Simulation summary

Compound, Space group, System, measured, Functional, Remark, Mean atomic volume [Å³ per atom]
Ga2InP2As, "I-4m2, tetragonal", pressurized to 3 GPa, -, PET-OMat-S (machine-learned potential), -, 22.7
ZrBi2CaO6, "R3, rhombohedral", pressurized to 4.5 GPa, -, LDA, -, 13.9
Ga2YLa, "P4/mmm, tetragonal", -, -, PBEsol, -, 23.7
BiTeO, "I4/mmm, tetragonal", -, -, PBEsol, -, 23.3
GaVTa, "Imma, orthorhombic", (100) in-plane biaxial strain of +1%, -, r2SCAN, -, 15.3
MgBaAsBr, "P4/nmm, tetragonal", (110) in-plane biaxial strain of +1%, -, r2SCAN, -, 30.0
AgCu3Cl4, "I-42m, tetragonal", (001) in-plane biaxial strain of +0.8%, -, LDA, -, 19.5
Mn2STe, Pmn21, at 1.5 GPa, -, PET-OMat-S (machine-learned potential), -, 25.5
AlGa2P3, "P3m1, trigonal", (0001) in-plane biaxial strain of +1%, -, PBEsol, -, 20.5
Na2AuCoO4, Cm, +0.75% biaxial strain in the (100) plane, -, PBEsol, doubtful: it relaxed to a cell whose proportions differ from the given one's by over 8%, 14.2
GaRh2CaSi, "I4mm, tetragonal", pressurized to 5 GPa, -, r2SCAN+SOC, -, 16.7
ZrSiC2, "P3m1, trigonal", (0001) in-plane biaxial strain of +1.2%, -, PBEsol, -, 13.3
CsRb2KH4, Cmmm, -, -, HSE06, -, 27.5
Al2Cu2SO3, "Cm, monoclinic", -, -, optPBE-vdW, -, 11.7
InAgSe2, "R3m, rhombohedral", -, InAgSe2 (I-42d): volume = 27.27 Å³/atom (diffraction), PBEsol, -, 27.5
Y4AsBiSb2, "Cmmm, orthorhombic", (001) in-plane biaxial strain of -3.6%, -, HSE06, -, 27.4